Calculated properties

HfAg3F7 (Cm, No. 8) | r²SCAN | electron effective mass 0.68 m_e
InPbS3 (C2/m) | vdW-DF-cx | density of states within about 0.2 eV of the Fermi level 0.118 states/eV per atom
La2CaSiO6 (R-3, No. 148) | GGA-PBEsol | volume 12.2 Å³/atom
BeMn3Te4 (P-4m2) | SevenNet-0 (machine-learned potential) (remark: not the ground state) | elastic constant C44 13.45 GPa | Poisson's ratio (Hill average) 0.379 | longitudinal speed of sound in a polycrystal 3.445 km/s | transverse speed of sound in a polycrystal 1.521 km/s | elastic Debye temperature 164.8 K
Cr3Sr2As2O2 (I4/mmm, No. 139), ferromagnetic | vdW-DF-cx | magnetic moment 0.78 μB/atom
ordered Cd0.25Mg0.75Se (I-42m, No. 121) | MACE-MPA-0 (machine-learned potential) | shear modulus (Hill average) 17.23 GPa | Young's modulus (Hill average) 45.91 GPa | elastic constant C11 58.98 GPa | elastic constant C12 38.65 GPa | elastic constant C13 38.98 GPa | elastic constant C33 59.25 GPa
Sc4Ge2N (I4/mmm) | r²SCAN | formation energy -1.24 eV/atom
NbHf4N4 (I4/m, No. 87) | MACE-MPA-0 (machine-learned potential) | lowest optical phonon at the zone centre (negative if imaginary) 99.42 cm⁻¹
Ga5Ru2Ba (Immm, No. 71) | SevenNet-l3i5 (machine-learned potential) (remark: doubtful: it relaxed to a cell whose proportions differ from the given one's by over 8%) | shear modulus (Hill average) 10.10 GPa | Young's modulus (Hill average) 26.75 GPa | Poisson's ratio (Hill average) 0.324 | longitudinal speed of sound in a polycrystal 2.466 km/s | transverse speed of sound in a polycrystal 1.258 km/s | elastic Debye temperature 148.9 K
1T-niobium diselenide (P-3m1, No. 164) | HSE06+D3(BJ) (remark: doubtful: it includes the strain energy of another functional's geometry) | formation energy -0.91 eV/atom
PtHf3S2Se6 (P2/m, No. 10), uniaxial strain ε = -1% along [010] | r²SCAN50 | calculated band gap 3.06 eV
SnPbSb2O8 (C2/m, No. 12) | HSE | calculated band gap 2.55 eV
Ga2Ir2Cd (P4/mbm, No. 127) | GGA-PBEsol | formation energy -0.28 eV/atom
MnMoNbV (P42/mmc, No. 131), same cell size and shape as VWMoMn | GGA-PBEsol | mean distance to the nearest neighbour 2.607 Å | mean distance from the Nb site to its 8 nearest neighbours 2.607 Å
Ge10SiC (Cm, No. 8) | PET-OMAD-S (machine-learned potential) | formation energy 0.19 eV/atom
ScBaB2O6 (R-3, No. 148), uniaxial strain ε = -1% along [1-100] | SevenNet-0 (machine-learned potential) | energy relative to the unstrained cell 0.388 meV/atom | uniaxial stress, positive in tension -0.886 GPa
C26H28N4O2 (P21/c, No. 14), at a pressure of 0.5 GPa | rVV10 | lattice constant a 6.014 Å | lattice constant c 11.36 Å | density 1.381 g/cm³ | mean distance to the nearest neighbour 1.145 Å | shortest distance from O to its first shell of neighbours 1.250 Å | longest distance from O to its first shell of neighbours 1.250 Å [experiment: C26H28N4O2 (P21/c): a = 6.186 Å (single crystal, 243 K, single-crystal X-ray diffraction, on the paper's own axes)]
Ir3MnLa2As4 (P-4m2, No. 115) | SOGGA | magnetic moment 0.34 μB/atom
Al5GaIn2N8 (Cm, No. 8) | PET-OMAD-S (machine-learned potential) | formation energy -0.96 eV/atom
AsOF (P21, No. 4), biaxially strained by -1% in the (010) plane | rev-vdW-DF2 | electron effective mass 1.19 m_e
Cd2Pb8SeS5Te4 (Cm, No. 8) | MACE-MPA-0 (machine-learned potential) | volume 29.6 Å³/atom
Rb2I3BrF2 (Amm2, No. 38), Amm2 chemical order, 0% hetero-pairs | SOGGA | electron effective mass 0.36 m_e
Sn6AgNi (P3, No. 143) | PET-OMat-S (machine-learned potential) | transverse speed of sound in a polycrystal 0.792 km/s | elastic Debye temperature 92.21 K
C6H6INO (P21), at 0.5 GPa | rVV10 | volume 10.9 Å³/atom
SrGeS2 (P4/mmm, No. 123) | LDA (VWN) | electron effective mass 0.16 m_e
InCa5 (C2/m, No. 12) | r²SCAN | formation energy -0.18 eV/atom
Ga3In2AsSb4 (R3m, No. 160) | GGA-PBEsol | volume 29.7 Å³/atom
Cu11Ir (P-62m, No. 189), biaxially strained by +1.5% in the (11-20) plane | GGA-PBEsol | density of states within about 0.4 eV of the Fermi level 0.434 states/eV per atom | energy relative to the unstrained cell 3.476 meV/atom | mean in-plane stress, positive in tension 3.505 GPa
SnCo2Mg2 (P4/mbm, No. 127) | GGA-PBEsol | density 5.825 g/cm³ | mean distance to the nearest neighbour 2.494 Å | lattice constant a 6.258 Å | lattice constant c 4.152 Å | mean distance from the Sn site to its 4 nearest neighbours 2.471 Å
Sc2ZnCoGa4 (Amm2) | AM05 | density of states within about 0.2 eV of the Fermi level 0.403 states/eV per atom
L12 TiPd3 (Pm-3m), -2.4% uniaxial strain along [111] | EAM (force field) | energy relative to the unstrained cell 4.313 meV/atom | uniaxial stress, positive in tension -3.713 GPa
FeMgLiO3 (Imm2, No. 44), uniaxial strain ε = +0.75% along [001] | r²SCAN | electron effective mass 3.35 m_e